DFT results

HISS run on BaPb2 (P-3m1) finished: volume = 38 Å³/atom
optB86b-vdW run on CaRuPtSi2 (I-4m2) finished: volume = 17 Å³/atom
DFT-HSE06 run on SrZnSn (P63/mmc, no. 194) finished: density of states within about 0.2 eV of the Fermi level = 0.139 states/eV per atom, shear modulus (Hill average) = 32.80 GPa, Young's modulus (Hill average) = 77.59 GPa, Poisson's ratio (Hill average) = 0.183, longitudinal speed of sound in a polycrystal = 4.001 km/s, transverse speed of sound in a polycrystal = 2.493 km/s
HSE12 run on MAX-phase Zr2InN, +2% (11-20) biaxial strain finished: volume = 18 Å³/atom
DFT-PBEsol run on WRuAl2 (Amm2, no. 38) finished: calculated band gap = 0.0 eV
vdW-DF-cx run on MoPt2-type VPt2 (Immm) finished: volume = 14 Å³/atom [experimental value: volume 14.39 Å³/atom (diffraction)]
HLE17 run on SrMg5P4 (P-3m1, no. 164) finished: calculated band gap = 2.0 eV
vdW-DF run on CaF2 (Fm-3m, no. 225) finished: volume = 15 Å³/atom [experimental value: volume 13.50 Å³/atom (100 K, diffraction)]
DFT-PBEsol run on AgAu2TeSe3Br (Cm, no. 8) (remark: doubtful) finished: mean electronic relative permittivity = 13.95, long-wavelength refractive index (mean over directions) = 3.734
N12 run on Mn2RuC6As6 (P-31m, no. 162) finished: volume = 20 Å³/atom
DFT-PBEsol run on Nb2VAu9 (P-3m1) finished: volume = 17 Å³/atom
DFT-HSE06 run on FrRbAg2Te2 (P-3m1, no. 164), +3.38% [11-20]/[1-100] shear strain (remark: without LO-TO splitting) finished: highest zone-center phonon = 129 cm-1